First-principles data

Within LDA, substitutional Cl on the S site (ClS) (site 1 of 2) in rhombohedral tungsten disulfide (1 out of 32) (remark: doubtful: it includes the strain energy of another functional's geometry) is found to have a substitution energy of 1.51 eV.
Measurements on GaP (F-43m) find an electron affinity of 4 eV (300 K). Within LDA, the (10-10) facet of wurtzite gallium phosphide (film thickness 6.6 Å) is found to have an EA of 4.12 eV.
Within LAK, a neutral vacant W site (VW) in PtW (P4/mmm, tetragonal) (calculated in a cell of 32 atoms) is found to have a DOS near E_F (about ±0.4 eV) of 0.669 states/eV per atom.
Within PBEsol, Fe2VN3 (P3m1) is found to have a total magnetic moment per atom of 0.10 μ_B/atom.
The (11-20) surface of GaAl2As2P (P3m1) (7.9 Å film) was studied in r²SCAN, where its E_vac − E_VBM equals 5.61 eV.
The (111) facet of L12 Ag3Au (film thickness 7.2 Å) was studied in PBE+D4 (remark: doubtful), where its DOS near E_F (about ±0.2 eV) equals 0.479 states/eV per atom.
The (100) facet of As2K2Ni (Cmcm, orthorhombic) (film thickness 6.4 Å) was studied in PBE, where its E_vac − E_VBM equals 1.24 eV.
Within PBE, substitutional C on the N site (CN) (next to 3 Hf) in Ge3Hf3N8 (R3, rhombohedral) (6.25% C substitution) (remark: doubtful) is found to have a calculated widest band gap in the vicinity of the Fermi level of 0.416 eV.
Within PBEsol, the (100) facet of MoO4Si (Cmmm, orthorhombic) (film thickness 9.5 Å) is found to have a calculated E_g of 0.00 eV.
Within WC, substitutional F on the O site (FO) (site 8 of 8) in HfO8SiTi2 (Pm, monoclinic) (6.25% F substitution) is found to have a net spin magnetization integrated over the cell of 0.988 Bohr magnetons and a largest local magnetic moment (spin contribution) of 0.299 Bohr magnetons.
The (10-10) surface of TiCrP (P-62m) (5.5 Å film) was studied in LDA (remark: doubtful), where its work function φ equals 4.15 eV.
Experiment gives ZrO2 (phase not stated) an electron affinity of 2.07 eV. Within LAK, the (001) facet of m-zirconia (film thickness 10.4 Å) is found to have an EA of 3.46 eV.
Within MACE-MPA-0 (machine-learned potential), the (110) facet of Cu3NiRu (I4mm, tetragonal) (film thickness 5.3 Å) is found to have a surface energy per unit area of 1.71 J/m^2.
Within PBEsol, substitutional O on the C site (OC) in rock-salt zirconium carbide (1 out of 16) is found to have a unit-cell parameter a of 4.662 Å, a mean distance between the dopant and its 6 nearest neighbours of 2.369 Å and a change in cell volume per atom of -0.357 %.
Within vdW-DF-C09, the (001) facet of lanthanum yttrium oxide (C2/m, monoclinic) (film thickness 5.7 Å) (remark: doubtful: it includes the strain energy of another functional's geometry) is found to have a surface energy per unit area of 1.03 J/m^2.
Within PBE, As2Ga4In3P5 (Cm, monoclinic) is found to have a unit-cell parameter a of 17.80 Å, a cell length b of 4.069 Å, a unit-cell edge length c of 9.978 Å and a β (conventional cell) of 112.2 deg.
The (0001) facet of CaMg2Sb2 (P-3m1, trigonal) (film thickness 7.5 Å) was studied in PBEsol, where its surface energy per unit area equals 0.59 J/m^2.
The (100) facet of Co2Si2TaTi (Pmn21, orthorhombic) (film thickness 7.3 Å) was studied in PBEsol, where its surface energy per unit area equals 3.16 J/m^2.
As measured, TiPt8 (I4/mmm) has a volume of 14.96 Å³/atom (diffraction). TiPt8 (I4/mmm) was studied in CHGNet 0.3.0 (machine-learned potential), where its cell volume per atom equals 15.6 Å³/atom.
A 2D form of SSb6Se2Te6 (Cm, monoclinic) (number of layers: 1) was studied in HSE06@PBE (remark: doubtful), where its EA equals 3.79 eV.
AlAs2Ga2Sb (P3m1, trigonal) was studied in PBEsol (remark: doubtful: it includes the strain energy of another functional's geometry), where its E_form equals -0.25 eV atom⁻¹.
Within r²SCAN, substitutional C on the N site (CN) in layered hexagonal aluminum nitride (1 out of 24) is found to have a substitution energy of 4.58 eV.
Within PBE, a (010) film of CoCuSi2 (about 12 Å thick (on the ordered crystal's own axes), with Li for the outermost Cu) is found to have a work function φ of 2.54 eV.
ilmenite TiFeO3 (R-3) was studied in PBE+U, where its total magnetic moment per atom equals 0.80 μ_B/atom.